Calculated properties

When Y3Sc3Al2N8 (R3m, #160) (uniaxial strain ε = -0.75% along [1-100]) is calculated with hybrid DFT (HSE06), the lattice constant c is 62.67 Å, the ρ is 5.049 g/cm^3, the avg. NN distance rNN is 2.232 Å, the smallest first-neighbour distance of nitrogen is 2.139 Å, the longest N–X distance (X = first-shell neighbor) is 2.361 Å and the mean strain normal to the load axis is 0.200 %.
We ran DFT (r2SCAN) on Os2PO5 (I41/amd, #141) (remark: doubtful: two programs disagree under PBEsol) and found that its lattice constant c is 12.77 Å.
We ran DFT (r2SCAN) on TiMo5Ir2 (P-4m2) (+3% uniaxial strain along [100]) and found that its lattice constant c is 4.912 Å, its ρ is 12.12 g/cm^3, its avg. NN distance rNN is 2.547 Å, its smallest first-neighbour distance of molybdenum is 2.447 Å, its longest Mo–X distance (X = first-shell neighbor) is 3.113 Å and its mean strain normal to the load axis is -0.681 %.
When C6H6N2O2 (Pna21, #33) is calculated with HSE06+D3 (remark: doubtful: two programs disagree under rVV10), the lattice constant c is 3.790 Å. As measured, it has a = 13.467, b = 11.722, c = 3.737 Å (100 K, diffraction, on the paper's own axes).
We ran HSE06+D3 on beta-acetonitrile (C2H3N) (uniaxial strain ε = +4.5% along [010]) (remark: doubtful: two programs disagree under rVV10) and found that its lattice constant c is 7.667 Å. As measured, C2H3N (Cmc21) has a = 6.187, b = 5.282, c = 7.887 Å (206 K, diffraction, on the paper's own axes).
We ran DFT (r2SCAN) on ScP (P-6m2, #187) (uniaxial strain ε = +3% along [11-20]) and found that its lattice constant c is 3.329 Å, its ρ is 3.161 g/cm^3, its avg. NN distance rNN is 2.700 Å, its smallest first-neighbour distance of phosphorus is 2.700 Å, its longest P–X distance (X = first-shell neighbor) is 2.726 Å and its mean strain normal to the load axis is -0.694 %. In the lab, unstrained ScP (Fm-3m) shows a density of 3.28 g/cm³ (X-ray).
When TaNb6Co6 (R-3m) (+1.5% biaxial strain in the (10-10) plane) is calculated with DFT (r2SCAN), the lattice constant c is 26.22 Å, the ρ is 9.714 g/cm^3, the avg. NN distance rNN is 2.544 Å, the smallest first-neighbour distance of tantalum is 2.521 Å, the longest Ta–X distance (X = first-shell neighbor) is 2.530 Å and the strain component in the direction normal to (10-10) is -1.057 %.
When Ga2AsSb (R3m) (+2% biaxial strain in the (10-10) plane) is calculated with DFT-PBEsol, the lattice constant c is 41.65 Å, the ρ is 5.304 g/cm^3, the avg. NN distance rNN is 2.535 Å, the smallest first-neighbour distance of gallium is 2.479 Å, the longest Ga–X distance (X = first-shell neighbor) is 2.692 Å and the strain component in the direction normal to (10-10) is -1.241 %.
When C2H6N10O2 (P-1, #2) (P = 1.5 GPa) is calculated with HSE06+D3 (remark: doubtful: two programs disagree under rVV10), the lattice constant c is 6.597 Å and the volume strain εV is -7.686 %. Measurements on C2H6N10O2 (P-1) find a = 4.751, b = 5.91, c = 6.702 Å (single crystal, 298 K, single-crystal X-ray diffraction, on the paper's own axes).
We ran DFT (r2SCAN) on Hf4MoWPb2 (P4/mmm, #123) (biaxially strained by +2% in the (100) plane) and found that its lattice constant c is 6.667 Å, its ρ is 14.11 g/cm^3, its avg. NN distance rNN is 2.912 Å, its smallest first-neighbour distance of lead is 3.054 Å, its longest Pb–X distance (X = first-shell neighbor) is 3.527 Å and its strain component in the direction normal to (100) is -2.074 %.
When FeNi4Cd3 (P4/mmm, #123) is calculated with DFT-PBEsol (remark: doubtful), the lattice constant c is 13.17 Å.
We ran DFT (r2SCAN) on Ni5GaP (P4/mmm, #123) (biaxially strained by -2% in the (100) plane) and found that its lattice constant c is 6.037 Å, its ρ is 8.488 g/cm^3, its avg. NN distance rNN is 2.273 Å, its smallest first-neighbour distance of nickel is 2.176 Å, its longest Ni–X distance (X = first-shell neighbor) is 2.528 Å and its strain component in the direction normal to (100) is 1.942 %.